DFT results

formula & symmetry & system & theory & remark & result & measured \\
\hline
O6 V2 Zn1 & No. 5 & ε_[100] = -2%, uniaxial & PBEsol & - & volume 12.7 Å³ per atom & unstrained O6 V2 Zn1 (C2): volume 11.07 Å³/atom (diffraction) \\
Sc3Ni2Al & P4/mmm & - & LAK & doubtful: it includes the strain energy of another functional's geometry & formation energy -0.42 eV per atom & - \\
Ir2 Nb1 & No. 12 & at the lattice parameters of CrIr$_{2}$ & r2SCAN+rVV10 & - & density of states within about 0.2 eV of the Fermi level 0.782 states/eV per atom & - \\
Co1 Ir9 Ru2 & No. 123 & biaxial ε$_{∥}$ = +0.5%, (100) plane & optPBE-vdW & doubtful & net magnetic moment 0.05 μB per atom & - \\
FeBi2PbO6 & R3 & R3 order with 100% unlike pairs & HSE06 & - & net magnetic moment 0.40 μB per atom & - \\
Si5C & P2/m & - & Tersoff (force field) & - & volume 16.1 Å³ per atom & - \\
ordered Ba$_{0.5}$Ca$_{2.5}$IrO$_{6}$ & No. 1 & - & HLE16 & - & net magnetic moment 0.30 μB per atom & - \\
B1 Ga1 N2 & No. 115 & - & optB88-vdW & - & elastic constant C13 154.2 GPa; elastic constant C33 467.8 GPa; elastic constant C44 200.2 GPa; Poisson's ratio (Hill average) 0.213; Vickers hardness (empirical estimate) 25.84 GPa; longitudinal speed of sound in a polycrystal 9.513 km/s & - \\
Mg1 Pb2 Sn2 Te5 & No. 160 & - & HSE06 & - & calculated smallest direct gap 0.701 eV & - \\
P1 Sb2 Te3 & No. 8 & ε_[001] = -1%, uniaxial & rVV10 & - & volume 31.6 Å³ per atom & - \\
Cu1 Fe1 Rb1 Te2 & No. 119 & - & MACE-MPA-0 (machine-learned potential) & not the ground state & elastic constant C44 12.76 GPa; Poisson's ratio (Hill average) 0.255; longitudinal speed of sound in a polycrystal 2.834 km/s; transverse speed of sound in a polycrystal 1.624 km/s; elastic Debye temperature 176.0 K & - \\
Ca2Cu3PdGe2P2 & C2 & +2.4% biaxial strain in the (001) plane & vdW-DF-C09 & - & density of states within about 0.2 eV of the Fermi level 0.258 states/eV per atom & - \\
C$_{2}$H$_{6}$Hg$_{2}$O$_{6}$S$_{2}$ & No. 15 & P = 6 GPa & r2SCAN+D3(BJ) & without LO-TO splitting & highest zone-center phonon frequency 3212 cm⁻¹ & - \\
C$_{4}$H$_{6}$AuF$_{6}$N$_{2}$P & No. 205 & - & rVV10 & - & mean electron effective mass 1.77 electron masses & - \\
Ge1 Pd3 Si2 Ti3 & No. 44 & - & SevenNet-0 (machine-learned potential) & - & shear modulus (Hill average) 14.91 GPa; Young's modulus (Hill average) 43.09 GPa; Poisson's ratio (Hill average) 0.445; longitudinal speed of sound in a polycrystal 4.867 km/s; transverse speed of sound in a polycrystal 1.528 km/s; elastic Debye temperature 201.1 K & - \\
Co3 Ga1 Ru2 & No. 65 & at the lattice parameters of Fe$_{2}$Co$_{3}$Ga & PBEsol & - & net magnetic moment 0.54 μB per atom & - \\
Rh1 Sn2 & No. 140 & biaxial ε$_{∥}$ = +1%, (001) plane & r2SCAN & - & volume 20.0 Å³ per atom & unstrained Rh1 Sn2 (I4/mcm): volume 19.25 Å³/atom (diffraction) \\
ordered HfRhSb$_{0.75}$As$_{0.25}$ & No. 215 & - & r2SCAN & - & hole mass (harmonic mean over directions) 0.324 m_e & - \\
Cu2 In1 Zr5 & No. 139 & - & PET-OMat-S (machine-learned potential) & - & elastic constant C44 54.14 GPa; Poisson's ratio (Hill average) 0.322; longitudinal speed of sound in a polycrystal 4.522 km/s; transverse speed of sound in a polycrystal 2.317 km/s; elastic Debye temperature 285.5 K & - \\
In5 Lu1 Rh1 & No. 123 & at the lattice parameters of ScRhIn$_{5}$ & MS1 & - & density of states within about 0.2 eV of the Fermi level 0.288 states/eV per atom & - \\
Ga8 Ru1 U2 & No. 123 & ε_[001] = +0.8%, uniaxial & LDA & not the ground state & density of states within about 0.4 eV of the Fermi level 1.212 states/eV per atom; spin polarisation near the Fermi level 22.35 % & - \\
Al5 Zn1 & No. 51 & - & PBEsol & - & volume 16.1 Å³ per atom & - \\
Cu1 Ir1 Mo4 Ta1 W1 & No. 25 & - & HISS & - & calculated band gap 0.00 eV & - \\
Cu1 Ta1 & No. 221 & - & PBEsol & - & reflectance at 589 nm 56.45 %; refractive index at 589 nm 2.868; extinction coefficient at 589 nm 3.373; refractive index at 193 nm 1.579 & - \\
SnPtS3Te & P3m1 & +1.6% uniaxial strain along [11-20] & r2SCAN+rVV10 & - & lattice constant a 3.687 Å; lattice constant c 11.63 Å; density 6.449 g/cm³; mean distance to the nearest neighbour 2.548 Å; shortest distance from Pt to its first shell of neighbours 2.416 Å; longest distance from Pt to its first shell of neighbours 2.438 Å & - \\
LaLuO3 & P3m1 & +1.5% uniaxial strain along [11-20] & PBEsol & without LO-TO splitting & highest zone-center phonon frequency 517 cm⁻¹ & - \\
Ca3 N1 P2 Y1 & No. 71 & at the lattice parameters of Ca$_{3}$LaNP$_{2}$ & HSEsol & - & calculated smallest direct gap 1.706 eV & - \\
Co3 Nb2 Zn2 & No. 166 & ferromagnetic order & r2SCAN-L & - & formation energy -0.12 eV per atom & - \\
Zr4P & Pm-3m & - & r2SCAN & - & volume 23.7 Å³ per atom & - \\
Au1 Cs2 H5 & No. 107 & biaxial ε$_{∥}$ = -1%, (001) plane & r2SCAN & - & hole mass (harmonic mean over directions) 1.436 m_e; energy relative to the unstrained cell 0.246 meV/atom; mean in-plane stress, positive in tension -0.171 GPa & - \\
MgY3Sn2 & P4/mmm & - & vdW-DF-cx & - & density of states within about 0.2 eV of the Fermi level 0.685 states/eV per atom & - \\
Ni5 Rh3 & No. 65 & - & r2SCAN & - & density 10.40 g/cm³; mean distance to the nearest neighbour 2.542 Å; lattice constant a 7.260 Å; lattice constant b 7.280 Å; lattice constant c 3.639 Å; mean distance from the Rh site to its 12 nearest neighbours 2.577 Å & - \\